Computed values

As measured, TiS2 (P-3m1) has a volume of 19.14 Å³/atom (diffraction). At the DFT (LDA) level, titanium disulphide (TiS2) [No. 164] shows a volume of 17.3 Å³ per atom.
According to PET-OMat-S (machine-learned potential), Ir3HgN [No. 221] has a formation energy of 0.72 eV per atom.
At the DFT (LDA) level, ordered Sr0.5Ca0.5O [No. 123] shows a formation energy of -3.34 eV per atom.
According to PBE0@PBE, cubic perovskite KMgF3 [Pm-3m] (+2.4% biaxial strain in the (001) plane) has a theoretical band gap of 9.73 eV.
At the DFT-PBEsol level, ordered W0.5Mo0.5Al5 [No. 149] (sheared by +6.75% between the [11-20] and [1-100] axes) (remark: doubtful) shows an energy relative to the unstrained cell of 19.58 meV/atom.
At the DFT (LDA) level, Rb4SnS4 [No. 215] (remark: without LO-TO splitting) shows a highest zone-center phonon of 332 cm⁻¹.
At the DFT-PBE level, AgNiF4 [No. 65] (remark: doubtful) shows a magnetic moment of 0.18 μB per atom.
According to DFT-PBE, ordered CuIn0.75Ga0.25O2 [No. 10] (pressure: 6 GPa) has a theoretical smallest direct gap of 0.433 eV.
According to MACE-MPA-0 (machine-learned potential), HfWCN [No. 160] has a bulk modulus of 280 GPa.
At the SevenNet-l3i5 (machine-learned potential) level, CaSc2ZrO6 [R32] (remark: without LO-TO splitting) shows a highest zone-center phonon of 685 cm⁻¹.
At the DFT-PBE level, Pd3Nb2Se8 [No. 55] (biaxially strained by -2.4% in the (010) plane) shows a lattice constant a of 10.96 Å, a lattice constant b of 15.80 Å, a lattice constant c of 3.525 Å, a density of 6.183 g/cm³, a mean distance to the nearest neighbour of 2.491 Å and a shortest distance from Se to its first shell of neighbours of 2.463 Å.
According to DFT-PBEsol, Cs2TiWBr6 [P-3m1] (on the lattice of Cs2TiWI6) has a theoretical band gap of 0.00 eV.
According to DFT (LDA), tritin tetranitride (Sn3N4) [No. 220] has an electron effective mass of 0.10 electron masses.
At the PET-OMAD-S (machine-learned potential) level, MoSiAs [No. 129] shows a shear modulus (Hill average) of 67.16 GPa, a Young's modulus (Hill average) of 176.9 GPa, an elastic constant C11 of 198.4 GPa, an elastic constant C12 of 150.8 GPa, an elastic constant C13 of 119.9 GPa and an elastic constant C33 of 277.7 GPa.
At the DFT-PBEsol level, CoCuSn8 [No. 21] shows a density of 7.955 g/cm³, a mean distance to the nearest neighbour of 2.674 Å, a lattice constant a of 6.298 Å, a lattice constant b of 11.40 Å, a lattice constant c of 6.232 Å and a mean distance from the Cu site to its 8 nearest neighbours of 2.762 Å.
At the DFT-PBEsol level, a sheet of TaTeSe (remark: without LO-TO splitting) shows a highest zone-center phonon of 240 cm⁻¹.
At the r²SCAN+D3(BJ) level, β-BiI [C2/m] shows a lowest optical phonon at the zone centre (negative if imaginary) of 21.22 cm⁻¹.
When CuAlO2 (R-3m) is measured, the volume is 10.04 Å³/atom (diffraction). According to PBE+D3(BJ), CuAlO2 [P4/mmm] has a volume of 10.5 Å³ per atom.
At the PBE+U level, Ni6OF11 [Amm2] shows a volume of 11.5 Å³ per atom.
At the PBEsol+U level, Ti3VO8 [No. 21] (remark: doubtful) shows a density of states within about 0.4 eV of the Fermi level of 0.194 states/eV per atom and a spin polarisation near the Fermi level of 99.96 %.
At the DFT-r2SCAN level, NiRu2Al3 [No. 164] shows a density of states within about 0.2 eV of the Fermi level of 0.224 states/eV per atom.
According to PET-OMat-S+D3(BJ) (machine-learned potential), ordered W0.75Mo0.25S2 [No. 187] (biaxially strained by -1.2% in the (0001) plane) has an energy relative to the unstrained cell of 4.394 meV/atom and a mean in-plane stress, positive in tension of -3.417 GPa.
According to DFT-r2SCAN, potassium lutetium sulfide (KLuS2) [No. 166] (biaxially strained by +3% in the (10-10) plane) has a strain normal to the (10-10) plane of -1.550 %.
At the SevenNet-0 (machine-learned potential) level, TiMo2SnSe8 [No. 12] shows a bulk modulus of 36 GPa.